crystal	space group	system	theory	remark	result	experiment
HfZr₄S₃Se₇	P3m1	+3% uniaxial deformation along [112̄0]	r2SCAN+D3(BJ)	-	theoretical lowest direct band-gap energy E_dir 1.001 eV	-
SnS2	Pna21	-	MGGAC	-	theoretical lowest direct band-gap energy E_dir 2.892 eV	SnS2 (P-3m1): smallest direct gap 2.88 eV (optical measurement)
ZnGeN₂	R3̄m	-	DSH	-	theoretical band-gap energy 2.3 eV	ZnGeN2 (Pna21): band gap 3.4 eV (direct)
Rb₅AuI₄	I4/mmm	biaxial ε∥ = +1%, (001) plane	HISS	-	theoretical lowest direct band-gap energy E_dir 3.555 eV	-
W₂V₂Si₃Ge	Pm	at the lattice parameters of W₂Ti₂Si₃Ge	DFT-LDA	-	density of states within about 0.2 eV of the Fermi energy 0.738 states/eV per atom	-
CaMgSe₂	R3m	-	DFT (PBEsol)	-	softest optical mode frequency at q = 0 (negative if unstable) 103.4 cm^-1; κl,avg (300 K) 4.248 W/mK; in-plane (⊥ c) lattice thermal conductivity at 300 K 4.120 W/mK; lattice thermal conductivity parallel to c (300 K) 4.505 W/mK; average lattice thermal conductivity of the isotopically pure crystal at 300 K 4.365 W/mK	-
SrCaY2Au4Zn4	C2/m	-	HSE06 hybrid DFT	-	density of states within about 0.4 eV of the Fermi energy 0.523 states/eV per atom; mixing energy relative to SrYAu₂Zn₂ and CaYAu₂Zn₂ in the P3̄m1 structure 3.806 meV/atom	-
Mo₂CuAl₉	P312	-	MS-PBEl	-	density of states within about 0.4 eV of the Fermi energy 0.469 states/eV per atom	-
AgBS₂	C2/c	biaxial ε∥ = -3%, (001) plane	PET-OMat-S+D3(BJ) (machine-learned potential)	-	strain energy per atom 10.25 meV/atom; average in-plane stress (tensile positive) -3.050 GPa	-
Sr₂HgI₄	R3̄m	-	DD-r2SCANH	-	theoretical lowest direct band-gap energy E_dir 5.228 eV	-
Mg₃Y₆Cu₂Ni	Cmmm	+1% equibiaxial strain in (010), other strain components zero	optB88-vdW	-	density of states within about 0.4 eV of the Fermi energy 0.864 states/eV per atom	-
CdAlBiTe	R3m	-	r2SCAN meta-GGA	-	mean atomic volume 34 Å3/atom	-
CaHgBr₂	R3̄m	-	r2SCAN+rVV10+SOC	-	mean atomic volume 34 Å3/atom	-
Ca3Cu2Zn2P4	P-3m1	-1.5% uniaxial strain along [0001]	HSE06 hybrid DFT	-	mean atomic volume 19 Å3/atom	unstrained Ca3Cu2Zn2P4 (P-3m1): volume 18.71 Å³/atom (diffraction)
Ga2BP3	I-4m2	-	HSE06 hybrid DFT	-	theoretical lowest direct band-gap energy E_dir 1.475 eV	-
CrFeCoPb	F-43m	on the lattice of CrFeCoGe	r2SCAN meta-GGA	-	magnetization M 0.8 μ_B/atom	-
RhZnSn	F4̄3m	-	HSE06 hybrid DFT	-	theoretical band-gap energy 0.0 eV	-
TiPtNiZn	I4̄m2	-0.75% uniaxial deformation along [100]	WC	doubtful: the average over energy may be far from the value at the Fermi level itself, and can even change the other way	density of states within about 0.2 eV of the Fermi energy 0.624 states/eV per atom	-
Ta3Ni	Pm-3n	-	MACE-MPA-0 (machine-learned potential)	-	Voigt–Reuss–Hill shear modulus 84.75 GPa; Young's modulus (Voigt–Reuss–Hill average) 218.5 GPa; elastic stiffness coefficient c11 327.3 GPa; elastic stiffness coefficient c12 95.35 GPa; elastic stiffness coefficient c44 68.56 GPa; highest zone-center phonon frequency of the computed cell 116.7 cm^-1	-
SnSi7	R3m	-1% biaxial strain in the (0001) plane	MS0	-	mean atomic volume 21 Å3/atom	-
AuNi₂Zn	I4̄m2	-	PET-OMat-S (machine-learned potential)	-	elastic stiffness coefficient c44 59.80 GPa; Poisson's ratio (Voigt–Reuss–Hill average) 0.370; aggregate compressional wave velocity VP 4.229 km s⁻¹; vt (polycrystal) 1.923 km s⁻¹; θD from elastic constants 273.0 K	-
PbZn3SeTe3	Pmm2	on the lattice of PbCd3SeTe3	DD-r2SCANH	-	theoretical lowest direct band-gap energy E_dir 2.273 eV	-
ordered CuS₀.₅Te₀.₅	P4̄m2	-	PBEsol+DMFT	-	largest persistent d-electron local moment in the paramagnet 0.013 Bohr magnetons; max. d-shell μ_inst 0.424 Bohr magnetons; mass enhancement m*/m 1.010	-
MgZn₃S₃Te	Amm2	-	DFT (PBEsol)	doubtful	mean electronic dielectric constant ε∞ 6.306; polarization-averaged long-wavelength refractive index 2.511	-
ordered Sc₀.₅Al₀.₅N	R3m	-	DD-RSH-CAM	-	theoretical band-gap energy 4.7 eV	-
ScPd₂CuGa₂	P3̄m1	-	r2SCAN meta-GGA	-	formation energy per atom -0.6 eV per atom	-
NbAu₂	I4/mmm	-	HSE06 hybrid DFT	-	incompressibility 172 GPa	-
ScSb	P6₃/mmc	at 0.5 gigapascals	HSE06 hybrid DFT	-	theoretical band-gap energy 0.0 eV	-
Tl₂SeBr₆	I4/m	-	DFT (PBEsol)	doubtful	harmonic average of the effective mass of holes over crystal directions 1.085 m_0	-
MgCdSi₂As₄	I4̄	+2.4% uniaxial deformation along [110]	HSE06 hybrid DFT	-	theoretical band-gap energy 1.7 eV	-
Sr₂CaZr₃N₆	C2/m	-	HSE03	-	incompressibility 168 GPa	-
Cd₄ZnSe₂Te₃	R3m	-	Stillinger-Weber (force field)	-	incompressibility 49 GPa	-